Simulation summary

Au2Cu (I4/mcm) / SevenNet-0 (machine-learned potential) / volume: 16.3 Å³ per atom
BaGaSi (Pmmm) / MACE-MPA-0 (machine-learned potential) / volume: 26.8 Å³ per atom
NiAs-type IrSn / PBEsol / volume: 19.2 Å³ per atom [measured: volume 19.05 Å³/atom (diffraction)]
Mg8Sr3Er (P-4m2) / PET-OMat-S (machine-learned potential) / volume: 29.6 Å³ per atom